Simulation summary

| formula | symmetry | system | measured | theory | result |
|---|---|---|---|---|---|
| rhombohedral KCdN3O6 | No. 146 | - | a = 7.59 Å (powder X-ray diffraction) | r2SCAN | unit-cell edge length a 7.583 angstrom; lattice constant c 9.042 angstrom |
| triclinic HfSSe | No. 2 | Cl incorporated on the S sublattice, 1-in-12 replacement | - | r2SCAN+D3(BJ) | unit-cell edge length a 6.360 angstrom; b-axis lattice constant 7.101 angstrom; lattice constant c 7.107 angstrom; mean dopant-site bond length (CN = 3) 2.684 angstrom; volume change per atom -0.260 % |
| theta-Al2O3 | No. 12 | - | a = 11.795, b = 2.91, c = 5.621 Å (powder, diffraction structure refinement, on the paper's own axes) | HSE06 | unit-cell edge length a 11.80 angstrom; b-axis lattice constant 2.908 angstrom; lattice constant c 5.614 angstrom; β (conventional cell) 104.1 degrees |
| CoPtCu2 | I-4m2 | - | - | r2SCAN | unit-cell edge length a 3.696 angstrom; lattice constant c 7.324 angstrom; mass per unit volume 12.65 g/cm³; average nearest-neighbour interatomic distance 2.602 angstrom; minimum atomic pair distance r_min 2.602 angstrom |
| trigonal Sn2Sb2STe4 | No. 164 | Hg incorporated on the Sb sublattice, 1-in-8 replacement | - | r2SCAN+rVV10 | unit-cell edge length a 4.276 angstrom; lattice constant c 17.27 angstrom; volume change per atom -0.783 % |
| columbite-type SnO2 | - | Cu incorporated on the Sn sublattice, 1-in-16 replacement | - | HSE06 | unit-cell edge length a 4.704 angstrom; b-axis lattice constant 5.725 angstrom; lattice constant c 5.194 angstrom; mean dopant-site bond length (CN = 6) 1.964 angstrom; volume change per atom -1.183 % |
| tetragonal AgCuHgSnTe4 | No. 82 | - | - | r2SCAN | unit-cell edge length a 6.404 angstrom; lattice constant c 12.51 angstrom |
| B20 NiSi | - | Cr incorporated on the Si sublattice, 1-in-16 replacement | - | r2SCAN | unit-cell edge length a 4.473 angstrom; mean dopant-site bond length (CN = 7) 2.556 angstrom; volume change per atom 0.533 % |
| orthorhombic Cu2GaAlO4 | No. 51 | - | - | r2SCAN | unit-cell edge length a 11.37 angstrom; b-axis lattice constant 2.904 angstrom; lattice constant c 5.042 angstrom |
| tetragonal Ta3Nb4 | No. 139 | Zr incorporated on the Ta sublattice (site 1 of 2), 1-in-15 replacement | - | r2SCAN | unit-cell edge length a 3.312 angstrom; lattice constant c 23.16 angstrom; mean dopant-site bond length (CN = 8) 2.916 angstrom; volume change per atom 0.641 % |
| Cu6TaVTe8 | P-4m2 | Sb substituting for Te (next to 3 Cu and 1 V), 12.5% Sb | - | r2SCAN | unit-cell edge length a 8.375 angstrom; lattice constant c 5.947 angstrom; mean dopant-site bond length (CN = 4) 2.567 angstrom; volume change per atom -0.130 % |
| monoclinic InGaSSe | No. 8 | - | - | r2SCAN+D3(BJ) | unit-cell edge length a 10.86 angstrom; b-axis lattice constant 3.842 angstrom; lattice constant c 4.909 angstrom; mass per unit volume 5.082 g/cm³; average nearest-neighbour interatomic distance 2.426 angstrom; β (conventional cell) 109.4 degrees |
| orthorhombic SnSi3Ge4 | No. 42 | Bi incorporated on the Sn sublattice, 1-in-4 replacement | - | r2SCAN | unit-cell edge length a 8.098 angstrom; b-axis lattice constant 16.07 angstrom; lattice constant c 11.36 angstrom; mean dopant-site bond length (CN = 4) 2.725 angstrom; volume change per atom 0.727 % |
| 2H-MoS2 | No. 194 | K incorporated on the Mo sublattice, 1-in-8 replacement | - | rVV10 | unit-cell edge length a 3.295 angstrom; lattice constant c 12.41 angstrom; mean dopant-site bond length (CN = 6) 2.775 angstrom; volume change per atom 5.356 % |
| monoclinic Sn2Ge3Si7 | No. 8 | - | - | r2SCAN | unit-cell edge length a 13.33 angstrom; b-axis lattice constant 4.016 angstrom; lattice constant c 11.39 angstrom |
| trirutile MgBi2O6 | - | Hf incorporated on the Bi sublattice, 1-in-8 replacement | - | r2SCAN | unit-cell edge length a 4.846 angstrom; lattice constant c 9.729 angstrom; volume change per atom -0.196 % |
| hexagonal Nb2V3Fe | No. 194 | - | - | PBEsol | unit-cell edge length a 4.952 angstrom; lattice constant c 7.998 angstrom |
| rhombohedral KTlI2 | No. 166 | - | - | HSE06 | unit-cell edge length a 5.042 angstrom; lattice constant c 24.77 angstrom |
| MgScAu2 | Fm-3m | - | - | r2SCAN | unit-cell edge length a 6.648 angstrom; mass per unit volume 10.47 g/cm³; average nearest-neighbour interatomic distance 2.878 angstrom; minimum atomic pair distance r_min 2.878 angstrom |
| tetragonal Y2CrAgC | No. 123 | Mg incorporated on the Ag sublattice, 1-in-6 replacement | - | r2SCAN | unit-cell edge length a 5.035 angstrom; lattice constant c 3.901 angstrom; mean dopant-site bond length (CN = 22) 3.652 angstrom; volume change per atom 0.809 % |
| NbMoSeTe3 | P3m1 | Ta substituting for Nb, 1 in 4 | - | r2SCAN+rVV10 | unit-cell edge length a 3.561 angstrom; lattice constant c 13.86 angstrom; mean dopant-site bond length (CN = 6) 2.694 angstrom; volume change per atom -0.009 % |
| triclinic HfTi4N | No. 2 | - | - | PBEsol | unit-cell edge length a 5.172 angstrom; b-axis lattice constant 5.633 angstrom; lattice constant c 7.055 angstrom |
| orthorhombic Sc2CuSi3 | No. 69 | Ti incorporated on the Sc sublattice (next to 2 Cu and 10 Si), 1-in-12 replacement | - | r2SCAN | unit-cell edge length a 7.396 angstrom; b-axis lattice constant 7.791 angstrom; lattice constant c 13.53 angstrom; mean dopant-site bond length (CN = 12) 2.895 angstrom; volume change per atom -1.145 % |
| rhombohedral Cd2Zn5S5Te2 | No. 160 | N incorporated on the S sublattice (site 1 of 5), 1-in-15 replacement | - | r2SCAN | unit-cell edge length a 4.005 angstrom; lattice constant c 69.97 angstrom; mean dopant-site bond length (CN = 4) 1.983 angstrom; volume change per atom -2.368 % |